Computed values

Zn$_{3}$S$_{2}$Te in #119 by DFT (LDA) => cell volume per atom 21.0 A^3/atom
epsilon-InSe in P-6m2, +1.6% uniaxial strain along [0001] by DFT-r2SCAN => computed minimum direct band gap 0.975 eV; vs measured: unstrained InSe (P-6m2): band gap = 1.31 eV (4 K, near-band-edge photoluminescence peak)
FeGeN$_{2}$ in #194 by DFT (LDA) => cell volume per atom 9.8 A^3/atom
Ca$_{2}$MgSe$_{3}$ in #164, on the lattice of Ca2MgS3 by DFT-r2SCAN => lowest zone-center optical phonon frequency (negative if imaginary) 117.2 cm⁻¹, ⟨ε$_{∞}$⟩ 5.612, static refractive index n(0) averaged over directions 2.369, refractive index difference n$_{e}$ − n$_{o}$ 0.008
HfW$_{2}$VC$_{4}$ in #123 by DFT-HSE06 => computed band gap E$_{g}$ 0.00 eV
Li$_{3}$AsO$_{4}$ in #121 by DSH => computed band gap E$_{g}$ 9.04 eV
ZrTiAg in #123 by DFT-r2SCAN => density ρ 7.132 g/cc, average distance from each atom to its closest neighbor 2.928 Å, unit-cell parameter a 3.121 Å, unit-cell edge length c 11.80 Å, d$_{avg}$ (Ag site to first-shell neighbours) 2.991 Å
Y4PNS2 in P2/m by DFT-PBEsol => Debye temperature derived from elastic moduli 466.8 K
BaSr$_{2}$CaS$_{4}$ in #10 by DFT (LDA) (remark: doubtful: it includes the strain energy of another functional's geometry) => E$_{form}$ -2.24 eV atom⁻¹
B3N2P in Imm2 by AM05 => cell volume per atom 7.6 A^3/atom
Cu$_{2}$MgI$_{4}$ in #121 by DFT (LDA) (remark: doubtful: it includes the strain energy of another functional's geometry) => E$_{form}$ -0.77 eV atom⁻¹
Zn$_{2}$Sc$_{3}$InO$_{8}$ in #166 by WC (remark: doubtful) => direction-averaged hole mass m$_{h}$ (harmonic mean) 1.613 mₑ
AuRhO$_{2}$ in #194 by DFT-PBEsol (remark: without LO-TO splitting) => top zone-centre optical mode 634 cm⁻¹
TaVSiC$_{3}$ in #156 by DFT-HSE06 => E$_{form}$ 0.00 eV atom⁻¹
MnAlH6 in R-3 by HSE03 (remark: doubtful: it relaxed to a cell whose proportions differ from the given one's by over 8%) => cell volume per atom 10.0 A^3/atom
Hg$_{2}$ZnSSe$_{2}$ in #44 by HLE16 => electron effective mass 0.10 mₑ